Computed values

Ru4Ni3PdP4 (space group P-43m) was studied in SevenNet-0 (machine-learned potential), where its volume equals 13.7 Å3/atom. ScCuSSe (space group P3m1) was studied in MS1, where its harmonic average of the effective mass of holes over crystal directions equals 0.577 m_0. Within PBEsol0, InGa2Al2N5 (space group Imm2) is found to have a volume of 11.4 Å3/atom. BeBa2N2 (space group I4/mmm) was studied in PET-OMat-S (machine-learned potential), where its volume equals 21.0 Å3/atom. Within HSE06, Ti3Co2Cu3 (space group P-62m) is found to have a lowest q = 0 optical phonon frequency ν_opt (minus sign if imaginary) of 110.2 cm⁻¹. wakefieldite (yttrium orthovanadate) was studied in PBEsol, where its arithmetic mean of the Voigt and Reuss shear moduli equals 50.58 GPa, its Hill-averaged Young's modulus equals 135.2 GPa, its C11 equals 247.2 GPa, its C12 equals 50.54 GPa and its C13 equals 87.43 GPa. In experiments on YVO4 (I41/amd), the Young's modulus is 133 GPa, the C11 is 244.5 GPa (zircon, 300 K, ultrasonic), the C12 is 48.9 GPa and the C13 is 81.2 GPa. MgIr4Zn2Ga (space group P4/mmm) was studied in PBEsol, where its density of states within about 0.2 eV of the Fermi energy equals 0.591 states/eV per atom, its arithmetic mean of the Voigt and Reuss shear moduli equals 97.74 GPa, its Hill-averaged Young's modulus equals 254.7 GPa, its C11 equals 369.2 GPa, its C12 equals 111.5 GPa and its C13 equals 171.6 GPa. Within WC, PtRh2Ru (space group I-4m2) (under uniaxial strain of +0.5% in the [001] direction) is found to have a calculated band gap of 0.00 eV.